r2SCAN run on PtBa2Si (Amm2) finished: volume = 31.4 Å3/atom
r²SCAN+U run on PuTl2I2Br4 (C2/m) finished: volume = 38.6 Å3/atom
r2SCAN run on Ni3Co2Fe5 (C2/m) finished: volume = 11.4 Å3/atom
r2SCAN run on VKOF4 (P21/c) finished: volume = 14.4 Å3/atom [experimental value: volume 14.67 Å³/atom (diffraction)]
r2SCAN run on Sc4MgHf (P4/mmm) finished: volume = 24.0 Å3/atom
r2SCAN run on Co2Ni2Te5 (P-1) finished: volume = 20.1 Å3/atom
r2SCAN run on Ir2Mg2Sr (I4/mmm) finished: volume = 21.1 Å3/atom
r2SCAN run on Zn2Ba2Si (C2/m) finished: volume = 30.5 Å3/atom
r²SCAN+rVV10 run on CeNa2Cs2S4 (C2/m) finished: volume = 28.8 Å3/atom
r2SCAN run on Ti4Mn2Zn3C3 (C2/c) finished: volume = 12.8 Å3/atom
r²SCAN+U run on NpCrBa2O6 (Fm-3m) finished: volume = 14.3 Å3/atom
r²SCAN+rVV10 run on AuCu2Br4 (P-42m) finished: volume = 25.7 Å3/atom
r²SCAN+rVV10 run on C8H14N18 (P21/c) finished: volume = 9.3 Å3/atom [experimental value: volume 9.83 Å³/atom (200 K, diffraction)]
r2SCAN run on Fe2Mo (Fd-3m) finished: volume = 13.0 Å3/atom
r²SCAN+rVV10 run on CaBaN (P3m1) finished: volume = 28.6 Å3/atom
r2SCAN run on InPt2Pd8 (C2/m) finished: volume = 15.3 Å3/atom
r2SCAN run on AlPt6Ba2Ge (C2/m) finished: volume = 21.9 Å3/atom
r2SCAN run on Ca3P3N7 (P2/c) finished: volume = 12.3 Å3/atom
r2SCAN run on Fe5V2SiB2 (P4/mbm) finished: volume = 9.7 Å3/atom
r²SCAN+rVV10 run on CuRb2Cl7 (I4/mmm) finished: volume = 27.1 Å3/atom
r2SCAN run on Mo4VSi3 (I4/mcm) finished: volume = 13.9 Å3/atom
r²SCAN+U run on NiZnGeO4 (P4122) finished: volume = 10.2 Å3/atom
r²SCAN+rVV10 run on PuCsCl4 (P21/c) finished: volume = 33.3 Å3/atom
r2SCAN run on Au3Ho (Pmmn) finished: volume = 19.5 Å3/atom [experimental value: volume 19.13 Å³/atom (diffraction)]
r2SCAN run on K2Pb4Si8O21 (P-1) finished: volume = 15.1 Å3/atom
r2SCAN run on Al3RhTa2 (P63/mmc) finished: volume = 15.2 Å3/atom
r²SCAN+rVV10 run on InCs3Cl4 (Cmcm) finished: volume = 33.6 Å3/atom
r2SCAN run on IrNi6Fe3 (P21/m) finished: volume = 11.4 Å3/atom
r2SCAN run on NpSrKO4 (I4mm) finished: volume = 17.3 Å3/atom
r2SCAN run on Ni12U2P7 (P-6) finished: volume = 12.4 Å3/atom
r2SCAN run on W2V11 (R-3m) finished: volume = 13.9 Å3/atom
r²SCAN+U run on VCr2O6 (P42/mnm) finished: volume = 9.6 Å3/atom